Simulation summary

According to PBEsol, CrN (I4/mmm, tetragonal) has an incompressibility of 271 GPa. In the lab, CrN (Pnma) shows a bulk modulus of 243 GPa (zero-pressure modulus from compression).
At the PBE level, Ag2TmB2C (I4/mmm, tetragonal) (in the unit cell of TmNi2B2C) shows a net spin moment of 0.2 μB/atom.
According to LDA (VWN), Ta3CN2 (R32, rhombohedral) has a calculated band-gap energy of 0.0 eV.
At the PBE level, Mo3WS4Te4 (Pm, monoclinic) shows an orientationally averaged effective hole mass (harmonic average) of 1.245 m_e.